According to PET-MAD-S 1.6 (machine-learned potential), Au2 Mg1 Pb1 Sn2 (space group R3m, #160) has a modulus of rigidity (Hill average) of 22.03 GPa, an E_VRH of 59.28 GPa, an elastic tensor component C11 of 95.22 GPa, an elastic tensor component C12 of 47.02 GPa, an elastic tensor component C13 of 50.64 GPa and an elastic tensor component C33 of 87.13 GPa.

According to DFT (PBEsol), Ga1 Lu1 O3 (space group R3c, #161) has a modulus of rigidity (Hill average) of 71.39 GPa, an E_VRH of 186.4 GPa, an elastic tensor component C11 of 315.0 GPa, an elastic tensor component C12 of 167.1 GPa, an elastic tensor component C13 of 93.06 GPa and an elastic tensor component C33 of 185.8 GPa.

At the MACE-MPA-0 (machine-learned potential) level, V2HfTa2C5 (space group Imm2) shows a modulus of rigidity (Hill average) of 190.8 GPa, an E_VRH of 474.7 GPa, a Poisson's ratio (Voigt–Reuss–Hill average) of 0.244, an isotropic aggregate VP of 7.168 km/s, an isotropic aggregate VS of 4.173 km/s and a Debye temperature (elastic) of 626.6 K.

According to DFT-LDA, Cd1 Mg5 Se6 (space group P3m1, #156) has a modulus of rigidity (Hill average) of 15.17 GPa, an E_VRH of 41.46 GPa, an elastic tensor component C11 of 73.96 GPa, an elastic tensor component C12 of 44.63 GPa, an elastic tensor component C13 of 38.25 GPa and an elastic tensor component C33 of 75.36 GPa.

Experimentally, BaSnO3 (Pm-3m) has a shear modulus of 99.9 GPa (polycrystal, 95% dense, ultrasonic pulse-echo), a Young's modulus of 244 GPa (cubic, ceramic) and a Poisson's ratio of 0.22 (cubic, ceramic, 298 K, about 95% dense, derived from measured E and G). According to PW91, cubic barium tin oxide has a modulus of rigidity (Hill average) of 91.20 GPa, an E_VRH of 224.1 GPa, an elastic tensor component C11 of 254.9 GPa, an elastic tensor component C12 of 78.83 GPa, an elastic tensor component C44 of 93.37 GPa and a Poisson's ratio (Voigt–Reuss–Hill average) of 0.228.

At the SevenNet-l3i5 (machine-learned potential) level, Mn1 Te2 Zn1 (space group P312, #149) (remark: not the ground state) shows a modulus of rigidity (Hill average) of 9.48 GPa, an E_VRH of 26.55 GPa, an elastic tensor component C11 of 63.86 GPa, an elastic tensor component C12 of 41.81 GPa, an elastic tensor component C13 of 32.93 GPa and an elastic tensor component C33 of 60.04 GPa.

At the PET-OMat-S (machine-learned potential) level, ordered FeTe1.5Se0.5 (space group Pm, #6) shows a modulus of rigidity (Hill average) of 68.90 GPa, an E_VRH of 170.2 GPa, a frequency of the highest optical mode at Γ in the computed cell of 273.2 cm-1, an E_mix (ref. FeTe2 and FeSe2, both Pnnm) of 26.34 meV per atom, a Poisson's ratio (Voigt–Reuss–Hill average) of 0.235 and an isotropic aggregate VP of 5.021 km/s.

At the DFT (PBEsol) level, Lu3YO6 (space group Pm) shows a modulus of rigidity (Hill average) of 48.09 GPa, an E_VRH of 131.1 GPa, a Poisson's ratio (Voigt–Reuss–Hill average) of 0.363, an isotropic aggregate VP of 4.905 km/s, an isotropic aggregate VS of 2.275 km/s and a Debye temperature (elastic) of 327.1 K.

According to MACE-MPA-0 (machine-learned potential), C3 Mo3 N1 Ti1 (space group P3m1, #156) has a modulus of rigidity (Hill average) of 115.5 GPa, an E_VRH of 310.4 GPa, a frequency of the highest optical mode at Γ in the computed cell of 586.1 cm-1 and an E_mix (ref. TiMo3N4 and TiMo3C4, both P-6m2) of 80.13 meV per atom.

At the PET-OMat-S (machine-learned potential) level, Cd1 Mg1 S2 Se2 Zn2 (space group Cm, #8) shows a modulus of rigidity (Hill average) of 21.93 GPa, an E_VRH of 58.02 GPa, a frequency of the highest optical mode at Γ in the computed cell of 335.8 cm-1 and an E_mix (ref. MgCdZn2Se4 and MgCdZn2S4, both Cm) of -0.422 meV per atom.

At the MACE-MPA-0 (machine-learned potential) level, Ge1 N4 Sn2 (space group I-42d, #122) shows a modulus of rigidity (Hill average) of 46.87 GPa, an E_VRH of 124.2 GPa, a frequency of the highest optical mode at Γ in the computed cell of 693.4 cm-1, a Poisson's ratio (Voigt–Reuss–Hill average) of 0.325 and an empirical Vickers hardness estimate of 7.078 GPa.

At the MACE-MPA-0 (machine-learned potential) level, B2 Fe1 Mn1 (space group Pmn2_1, #31) shows a modulus of rigidity (Hill average) of 181.1 GPa and an E_VRH of 421.2 GPa.